Q: What does GW (G0W0 from r²SCAN) give for tetragonal Cu2ZnI4 [I-42m] (uniaxially strained by +1% along [100])?
A: The calculated band gap is 2.9 eV.
When Cu2ZnI4 (I-42m) is measured, the band gap is 3.1 eV (film, optical absorption).

Task: estimate the hybrid DFT (HSE06) result for wurtzite-stannite Cu2CdGeS4 [Pmn21].
Answer: calculated band gap 1.7 eV
Measurements on Cu2CdGeS4 (Pmn21) find a band gap of 2.05 eV (orthorhombic).

Q: What does hybrid DFT (HSE06) give for rhombohedral SbP3 [R3]?
A: The calculated band gap is 1.4 eV.

Task: estimate the rVV10 result for 3R-WS2 [R3m] (-1.6% uniaxial strain along [1-100]).
Answer: calculated band gap 1.0 eV
In the lab, unstrained WS2 (3R, R3m) shows an optical gap of 2.07 eV.

Q: What does hybrid DFT (HSE06) give for tetragonal ordered Ba0.25Ca0.75Se [P4/mmm] (under 8 GPa)?
A: The calculated band gap is 2.5 eV.

Q: What does PBEsol+DMFT give for tetragonal FeCuZn6 [P4/mmm] (remark: not the ground state)?
A: The calculated band gap is 0.0 eV.

Task: estimate the DD-r²SCANH result for Rb3AuBr2 [Immm].
Answer: calculated band gap 5.2 eV

Q: What does HSEsol give for rhombohedral MgI2 [R-3m]?
A: The calculated band gap is 4.2 eV.

Q: What does hybrid DFT (HSE06) give for monoclinic GaTaO4 [C2/m]?
A: The calculated band gap is 5.8 eV.
Measurements on GaTaO4 (P2/c) find a band gap of 4.61 eV (powder, diffuse reflectance).

Q: What does LAK give for orthorhombic AlGa2NAs2 [Imm2]?
A: The calculated band gap is 0.3 eV.

Q: What does hybrid DFT (HSE06) give for Ba3Hf2O7 [I4/mmm] (+1.5% biaxial strain in the (100) plane, other dimensions held)?
A: The calculated band gap is 5.1 eV.

Q: What does M06-SX give for hexagonal BaAuGe [P-6m2]?
A: The calculated band gap is 0.0 eV.